Calculated properties

r²SCAN predicts that Ni2B [Cmce] has a shear modulus μ of 50 GPa and a Young's modulus E of 140 GPa.
r²SCAN predicts that tetragonal Be$_{3}$P$_{2}$ [#115] has a magnetic moment of 0.00 μB/atom.
r²SCAN+U predicts that monoclinic La$_{2}$Ni$_{2}$O$_{5}$ [#15] has a magnetic moment of 0.00 μB/atom.
r²SCAN gives tetragonal Ba$_{4}$CuScHf$_{2}$O$_{9}$Te [#129] a magnetic moment of 0.00 μB/atom.
r²SCAN+U predicts that monoclinic Na$_{11}$V$_{4}$O$_{16}$ [#6] has a theoretical density of 2.49 g/cc, a formation energy ΔE$_{cp}$ relative to the most competing phases of 56 meV per atom and a Fermi-level density of states of 0.36 per eV per atom.
Experiment gives ZnTe (F-43m) a density of 5.72 g/cm³ and a cohesive energy of 104.6 kcal/mol (atomization energy per formula unit). r²SCAN+rVV10 predicts that hexagonal ZnTe [#186] has a theoretical density of 5.68 g/cc, a formation energy ΔE$_{cp}$ relative to the most competing phases of -200 meV per atom and a cohesive energy E$_{c}$ of 2.61 eV/atom.
r²SCAN+rVV10 predicts that neutral V$_\text{Sn}$ in orthorhombic SnTe [#62] has a total magnetic moment change ΔM upon vacancy formation of 0.00 Bohr magnetons.
r²SCAN predicts that the (001) monoclinic Cs$_{4}$NaSnWO$_{3}$F$_{9}$ surface [#11] has a surface energy σ of 0.12 J/m^2.
r²SCAN+rVV10 predicts that orthorhombic Sc$_{2}$CrMo$_{2}$O$_{12}$ [#42] has a theoretical density of 3.68 g/cc, a formation energy ΔE$_{cp}$ relative to the most competing phases of 65 meV per atom and a cohesive energy E$_{c}$ of 5.95 eV/atom.
r²SCAN gives hexagonal ordered In$_{0.75}$Ga$_{0.25}$N [#186] an atomic volume of 14.4 Å3/atom.
r²SCANh predicts that tetragonal Ag$_{8}$NbP$_{7}$N$_{16}$ [#81] has a theoretical density of 6.33 g/cc.
r²SCAN+rVV10 predicts that the (001) orthorhombic Ba$_{3}$ScBi$_{3}$ surface [#64] has an E$_{vac}$ − E$_{VBM}$ of 3.36 eV.
r²SCAN gives monoclinic Cd$_{2}$O(SO$_{4}$) [#15] a shear modulus μ of 23 GPa and a Young's modulus E of 63 GPa.
HSE06+D3 predicts that rhombohedral ordered ScGa$_{0.5}$Al$_{0.5}$S$_{3}$ [#160] has a magnetic moment of 0.00 μB/atom.
r²SCAN predicts that the (111) cubic Ac$_{2}$Hf$_{2}$O$_{7}$ surface [#227] (remark: may be polar) has a surface energy σ of 1.47 J/m^2.
r²SCAN gives the (100) monoclinic HfW$_{2}$O$_{6}$ surface [#14] a surface energy σ of 1.63 J/m^2.
HSE06, as a correction to r²SCAN+rVV10 gives the (0001) rhombohedral YInSe$_{2}$ surface [#166] an ionization energy (HSE06) of 3.84 eV and a HSE06 electron affinity of the most stable surface of 2.88 eV.
In experiments on KBiSe2 (R-3m), the volume is 30.22 Å³/atom (298 K, diffraction). r²SCAN+rVV10 predicts that monoclinic KBiSe$_{2}$ [#15] has an atomic volume of 29.9 Å3/atom.
r²SCAN+rVV10 gives orthorhombic K$_{2}$Bi$_{2}$Ti$_{3}$O$_{10}$ [#41] a theoretical density of 5.93 g/cc, a formation energy ΔE$_{cp}$ relative to the most competing phases of 4 meV per atom and a cohesive energy E$_{c}$ of 5.53 eV/atom.
r²SCAN gives trigonal KYHf$_{2}$Te$_{2}$O$_{12}$ [#147] an incompressibility of 71 GPa.
Measurements on VSb2 (I4/mcm) find a volume of 20.18 Å³/atom (293 K, diffraction). r²SCAN predicts that orthorhombic VSb$_{2}$ [#58] (NM calculation) has an atomic volume of 22.5 Å3/atom.
r²SCAN+U+rVV10 gives monoclinic Bi$_{2}$NiMn$_{2}$O$_{8}$ [#12] a shear modulus μ of 43 GPa and a Young's modulus E of 117 GPa.
r²SCAN predicts that monoclinic K$_{2}$Ra$_{2}$BaO$_{4}$ [#8] has an atomic volume of 24.5 Å3/atom.
r²SCAN predicts that the (110) surface of KBaScWO6 [P42/mmc] has a surface energy σ of 1.11 J/m^2.